Calculated properties

r2SCAN+rVV10 gives NaDyO2 [C2/c] a formation energy of -3.1 eV per atom.
r2SCAN predicts that calcite-type scandium orthoborate has an electronic permittivity by r2SCAN of 3.63.
Experimentally, MoB (I41/amd) has a bulk modulus of 311 GPa (powder, angle-dispersive X-ray diffraction in a diamond anvil cell). r2SCAN predicts that beta-molybdenum monoboride [No. 63] has a bulk modulus of 324 GPa.
r2SCAN+rVV10 gives monoclinic As3 Ho2 O12 Tl1 [No. 15] a volume of 11 Å³ per atom.
r2SCAN gives orthorhombic Al3 Be1 Cu1 Na2 Si2 [No. 44] a shear modulus of 38 GPa and a Young's modulus of 92 GPa.
LDA gives a (110)-oriented tetragonal Al2 Ge2 Re1 W1 surface [No. 99] a work function of 4.7 eV.
r2SCAN+rVV10 gives a (010)-oriented monoclinic Br3 Cs1 In1 surface [No. 14] (against: TiO2) (remark: about 0.8 eV less on a face of like energy) a semilocal ionisation energy of 5.41 eV and a semilocal electron affinity of 4.32 eV.
the study of a defect (r2SCAN+rVV10, against HSE06's band edges) predicts that a H interstitial (H_i) in rhombohedral Al6 Ga1 Sb7 [No. 146] has a defect's formation energy in mid-gap, under the growth that favours it of 1.64 eV.
r2SCAN+rVV10 predicts that a (110)-oriented tetragonal ordered Mg1.5Cd0.5RhCuSb2 surface [No. 115] has a work function of 4.1 eV.
r2SCAN predicts that orthorhombic Hg1 Li2 O4 Si1 [No. 31] has a density of 5.70 g/cm³, an energy above competing phases of 13 meV/atom and a cohesive energy of 4.59 eV/atom.
HSE06 with spin-orbit coupling predicts that MgCd3Te4 [I-42m] has a theoretical band gap of 1.7 eV.
r2SCAN+rVV10 gives trigonal Ca1 N3 Th2 [No. 164] a volume of 17 Å³ per atom.